Computed values

## Ho3Au4Sb4 (P-43m)
r²SCAN results
remark: 4f moments left out
net moment: 0.0 μB/atom

## CsK3O(NO2)2 (Immm)
r²SCAN results
energy of formation: -1.0 eV/atom

## U4BeSi3 (Cmc21)
r²SCAN results
net moment: 0.0 μB/atom

## monoclinic As1 Ru1 Sb1 (P21/c)
r²SCAN results
energy of formation: -0.3 eV/atom

## LaTiO2N (P212121)
PBE results
net moment: 0.0 μB/atom

## tetragonal La1 Ni2 P2 (P4/nmm)
r²SCAN results
volume: 15 Å³/atom
measured: La1 Ni2 P2 (I4/mmm): volume = 15.47 Å³/atom (diffraction)

## tetragonal H11 Mg2 Rh4 (I4/mmm)
r²SCAN results
energy of formation: -0.1 eV/atom

## tetragonal Al2 Gd2 Mg1 (P4/mbm)
r²SCAN results
bulk modulus: 58 GPa